{"formula": "Ti3CuRh2", "sg": "P4/mmm", "xc": "PBEsol", "V/N [A^3/atom]": 14}
{"formula": "HfIrPdIn", "sg": "F-43m", "xc": "AM05", "V/N [A^3/atom]": 17}
{"formula": "NbCd2Ag", "sg": "P4/mmm", "xc": "mBEEF", "V/N [A^3/atom]": 19}
{"formula": "CaCo2Si2", "sg": "I4/mmm", "case": "+2.4% biaxial strain parallel to (001)", "xc": "PBEsol", "V/N [A^3/atom]": 15}
{"formula": "CoPd5", "sg": "P-62m", "case": "+2.25% biaxial strain parallel to (10-10)", "xc": "MEAM (force field)", "V/N [A^3/atom]": 14}
{"formula": "Zr2FeHg", "sg": "P4/mmm", "xc": "r2SCAN", "V/N [A^3/atom]": 19}
{"formula": "BaSrSe2O6", "sg": "R-3", "case": "under uniaxial strain of +1.5% in the [1-100] direction", "xc": "PBEsol", "V/N [A^3/atom]": 18}
{"formula": "In2BAs2Sb", "sg": "Imm2", "xc": "revTPSS", "V/N [A^3/atom]": 25}
{"formula": "TaVNi6", "sg": "Cmmm", "case": "under uniaxial strain of +3% in the [100] direction", "xc": "HISS", "V/N [A^3/atom]": 11}
{"formula": "Ti2CuAl", "sg": "P4/mmm", "xc": "EAM (force field)", "remark": "doubtful: it relaxed to a cell whose proportions differ from the given one's by over 8%", "V/N [A^3/atom]": 16}
{"formula": "NbW3", "sg": "Immm", "case": "at 2 GPa", "xc": "optB86b-vdW", "V/N [A^3/atom]": 16}
{"formula": "AlGa3GeO8", "sg": "Cm", "xc": "r2SCAN", "V/N [A^3/atom]": 11}
{"formula": "Sc6AlGaSi4", "sg": "C2/m", "xc": "PET-OMat-S (machine-learned potential)", "V/N [A^3/atom]": 19}
{"formula": "Cs2KRbSe2", "sg": "P-4m2", "xc": "PET-MAD-S 1.6+D3(BJ) (machine-learned potential)", "V/N [A^3/atom]": 45}
{"formula": "ScZrCdZn", "sg": "P4mm", "xc": "r2SCAN", "V/N [A^3/atom]": 20}
{"formula": "FePt2Zn", "sg": "P4/mmm", "xc": "HSE06", "V/N [A^3/atom]": 14}
{"formula": "BaMgTe2", "sg": "P4/mmm", "xc": "r2SCAN", "V/N [A^3/atom]": 37}
{"formula": "ordered InP0.5Sb0.5", "sg": "R3m", "xc": "PBEsol", "V/N [A^3/atom]": 30}
{"formula": "Hf2CN4", "sg": "P-3m1", "case": "under uniaxial strain of +1% in the [0001] direction", "xc": "r2SCAN", "V/N [A^3/atom]": 12}
{"formula": "Pb3SnS2Se2", "sg": "Cmmm", "case": "at 2 GPa", "xc": "PET-MAD-S 1.6 (machine-learned potential)", "V/N [A^3/atom]": 27}
{"formula": "Hf2TaNbN4", "sg": "P3m1", "xc": "r2SCAN", "V/N [A^3/atom]": 11}
{"formula": "CaMoAsO6", "sg": "P312", "xc": "PET-OMat-S (machine-learned potential)", "V/N [A^3/atom]": 13}
{"formula": "α-SnS", "sg": "Pnma", "case": "under uniaxial strain of -0.75% in the [010] direction", "xc": "SCAN+rVV10", "V/N [A^3/atom]": 25, "experiment": "unstrained SnS (Pnma): volume = 24.19 Å³/atom (diffraction)"}
{"formula": "La2PtGe", "sg": "Amm2", "xc": "HISS", "V/N [A^3/atom]": 27}
{"formula": "PtTe3", "sg": "P4/mmm", "xc": "MS-PBEl", "V/N [A^3/atom]": 25}
{"formula": "KNaCdO2", "sg": "C2/m", "xc": "MACE-MPA-0 (machine-learned potential)", "V/N [A^3/atom]": 18}
{"formula": "Tl2O2ClBr", "sg": "Pmm2", "xc": "r2SCAN+D3(BJ)", "V/N [A^3/atom]": 22}
{"formula": "HfSn3Zr4N2", "sg": "Fmmm", "xc": "PBEsol", "V/N [A^3/atom]": 19}
{"formula": "Ta2WO8", "sg": "Cm", "case": "+0.75% biaxial strain parallel to (001)", "xc": "SevenNet-0 (machine-learned potential)", "V/N [A^3/atom]": 14}
{"formula": "LaAgO2", "sg": "P63/mmc", "xc": "HISS", "V/N [A^3/atom]": 19}
{"formula": "HfSnS2Se2", "sg": "P-3m1", "case": "-1.5% biaxial strain parallel to (0001)", "xc": "rev-vdW-DF2", "V/N [A^3/atom]": 23}
{"formula": "Sc3Sn", "sg": "P63/mmc", "xc": "r2SCAN", "V/N [A^3/atom]": 23}